Calculated properties

We ran M08-SO on zinc-blende AlN ([001], [110] shear strain component = +2.4%) and found that its calculated direct gap E_g,dir is 8.401 eV. In the lab, AlN (F-43m) shows a smallest direct gap of 5.93 eV (film, spectroscopic ellipsometry).
We ran PBEsol on BiNa₂O₆Ta in R3 ((0001) biaxial strain, ε = +1.6%) and found that its calculated direct gap E_g,dir is 1.567 eV.
We ran r2SCAN on AsTaY in I4/mmm ((001) biaxial strain, ε = +0.75%) and found that its atomic volume is 21 Å3/atom.
We ran HSEsol on AlB₂P₃ in P3m1 (+1.5% [0001] uniaxial strain) and found that its calculated direct gap E_g,dir is 2.119 eV.
We ran PBEsol on ordered Hg₀.₂₅Zn₀.₇₅Se₀.₇₅Te₀.₂₅ in P3m1 and found that its G_H is 20.56 GPa, its modulus of elasticity (Hill average) is 54.85 GPa, its C11 is 80.65 GPa, its C12 is 41.52 GPa, its C13 is 36.08 GPa and its C33 is 109.9 GPa.
When Ca₃S₂Se in P-3m1 is calculated with r²SCAN+D4, the calculated direct gap E_g,dir is 3.331 eV.
We ran HSE06 on Ca₃Se₄Sn in P4/mmm ((001) biaxial strain, ε = -0.8%) and found that its lattice strain perpendicular to the (001) planes is 0.263 %.
We ran optB88-vdW on Cl₆Cs₂LiRh in P-3m1 and found that its C33 is 44.09 GPa, its C44 is 6.24 GPa, its Poisson's ratio (Voigt–Reuss–Hill average) is 0.279, its longitudinal acoustic velocity (polycrystalline average) is 2.993 km s⁻¹, its polycrystalline transverse sound velocity is 1.658 km s⁻¹ and its Debye temperature Θ_D from the average sound velocity is 184.2 K.
When AgGdO₂ in R-3m is calculated with PBEsol (remark: without LO-TO splitting), the highest Γ-point phonon frequency is 599 cm⁻¹.
When chalcopyrite GeN₂Zn is calculated with PBEsol, the directional harmonic mean hole mass ⟨1/m_h*⟩⁻¹ is 0.406 m₀, the G_H is 97.70 GPa, the modulus of elasticity (Hill average) is 248.8 GPa, the C11 is 260.6 GPa and the C12 is 138.7 GPa.
When CuNi3 in Fmmm is calculated with r²SCAN+rVV10, the net magnetic moment μ is 0.5 μB/atom.
We ran HSE06 on SeTeW in P-3m1 and found that its calculated electronic band gap is 0.0 eV.
When CaIn₂O₄ in Fd-3m ((001) biaxial strain, ε = -2.4%) is calculated with HSE06 (remark: without LO-TO splitting), the highest Γ-point phonon frequency is 615 cm⁻¹.
When La₄O in Pm-3m ((110) biaxial strain, ε = -2.4%) is calculated with PET-OMat-S (machine-learned potential) (remark: without LO-TO splitting), the highest Γ-point phonon frequency is 289 cm⁻¹.
When ordered In₀.₇₅Al₀.₂₅Bi in Pm is calculated with r2SCAN, the lattice constant a is 7.732 angstrom, the length of lattice vector b is 4.693 angstrom, the c-axis lattice parameter is 8.130 angstrom, the mass density is 6.795 g/cm^3, the mean distance to the closest neighbouring atom is 2.842 angstrom and the conventional unit cell angle β is 90.01 °.
When Ag₂Au₃In in P-6m2 is calculated with LDA, the atomic volume is 17 Å3/atom.
When RbK5P2 in P3m1 is calculated with PBEsol (remark: doubtful: the gap is so narrow that the bands may be inverted), the electron band mass is 0.12 m₀.
When PbSe₂Zn in Pmn2₁ is calculated with evGW@r²SCAN, the calculated direct gap E_g,dir is 2.446 eV.
When As₃HgO₆Tl in R3 is calculated with PBEsol, the atomic volume is 20 Å3/atom.
We ran r2SCAN on HfMo₂Ti₂ in R-3m and found that its mass density is 8.980 g/cm^3, its mean distance to the closest neighbouring atom is 2.669 angstrom, its lattice constant a is 4.573 angstrom, its c-axis lattice parameter is 14.28 angstrom and its ⟨d_NN⟩ (Hf site, 14-fold coordination) is 3.013 angstrom.
When Zr4RuAlC2 in P-6m2 is calculated with r²SCAN+SOC, the atomic volume is 16 Å3/atom.
We ran r²SCAN+D3(BJ) on AlGa₂Te₃ in C2/m (-2.4% [010] uniaxial strain) and found that its lattice constant a is 18.00 angstrom, its length of lattice vector b is 3.993 angstrom, its c-axis lattice parameter is 10.63 angstrom, its mass density is 4.979 g/cm^3, its mean distance to the closest neighbouring atom is 2.551 angstrom and its shortest bond length from Al to its first coordination sphere is 2.464 angstrom.
When F₅FrSr₂ in I4/mmm is calculated with r2SCAN (remark: doubtful), the directional harmonic mean hole mass ⟨1/m_h*⟩⁻¹ is 3.496 m₀.
When Al₂MoTi₂ in C2/m is calculated with PBEsol, the electron-phonon resistivity at 300 K is 49 μΩ·cm.